DFT results

At the DFT (LDA) level, Ti3Pt (Pm-3m) shows an atomic volume of 15.3 Å^3/atom. In experiments on Ti3Pt (Pm-3n), the volume is 15.91 Å³/atom (diffraction).
According to r²SCAN+D3(BJ), Hf2SnS4Se2 (P3m1) (+1.5% biaxial strain in the (0001) plane) has an atomic volume of 24.0 Å^3/atom.
At the DFT (LDA) level, full-Heusler HfNi2Sn (Fm-3m) shows an atomic volume of 14.4 Å^3/atom. In experiments on HfNi2Sn (Fm-3m), the volume is 15.19 Å³/atom (diffraction).
According to DFT-PBEsol, ZrGeO4 (R-3m) has an atomic volume of 10.0 Å^3/atom. Experimentally, ZrGeO4 (I41/a) has a volume of 10.41 Å³/atom (diffraction).
According to rev-vdW-DF2, GeSe2 (R-3m) has an atomic volume of 23.4 Å^3/atom.
At the DFT-r2SCAN level, chalcopyrite MgSiP2 (ε_[100] = +0.5%, uniaxial) shows an atomic volume of 20.8 Å^3/atom. Measurements on unstrained MgSiP2 (I-42d) find a volume of 20.65 Å³/atom (diffraction).
At the DFT-r2SCAN level, Cu2HgSnS4 (I-42m) (ε_[100] = -4.5%, uniaxial) shows an atomic volume of 21.1 Å^3/atom.
At the HSEsol level, Fe5Pt4Ni (P4/mmm) shows an atomic volume of 13.4 Å^3/atom.
At the DFT-HSE06 level, Ni3CuAl2 (P3m1) (under biaxial strain of +1.2% in the (11-20) plane) shows an atomic volume of 12.2 Å^3/atom.
According to SG4, Ga4TiO8 (C2/m) has an atomic volume of 11.2 Å^3/atom.
According to PET-OMat-S (machine-learned potential), Nb4CrOsB4 (P4/m) has an atomic volume of 11.8 Å^3/atom.
According to DFT-r2SCAN, Ir2Ni2Ge3Si (Pm) has an atomic volume of 14.4 Å^3/atom.